Calculations on Li3SbS4 in I-43m with GGA-PBEsol (remark: doubtful) yield a mean electron effective mass of 1.09 m_e. With r2SCANh, we obtain for Al5GaP3As3 in P3m1 (at 4 GPa) a calculated smallest direct gap of 2.726 eV. In the lab, LaB6 (Pm-3m) shows a volume of 10.26 Å³/atom (diffraction). With LDA, we obtain for LaB6 (lanthanum hexaboride) in Pm-3m a volume of 10 Å³/atom. Experiment gives MgSnN2 (alloy, Fm-3m) a band gap of 2.3 eV. With r²SCAN, we obtain for MgSnN2 (magnesium tin nitride) in P3m1 (remark: doubtful: the gap is so narrow that the bands may be crossed or inverted) a calculated smallest direct gap of 0.030 eV. Calculations on SnHgCe in P6_3mc with GGA-PBEsol yield a net magnetic moment of 0.3 μB/atom. Calculations on HfTa3NbC5 in Imm2 (-1.5% biaxial strain in the (001) plane) with GGA-PBE yield a volume of 11 Å³/atom. Calculations on ordered Ga0.5Al0.5As in P3m1 (on the lattice of GaAlP2) with GGA-PBEsol (remark: doubtful) yield a mean electronic relative permittivity of 10.42 and a long-wavelength refractive index (mean over directions) of 3.228. Calculations on VTi2WO8 in Pmmm (-1.5% uniaxial strain along [100]) with GGA-PBEsol yield a net magnetic moment of 0.1 μB/atom.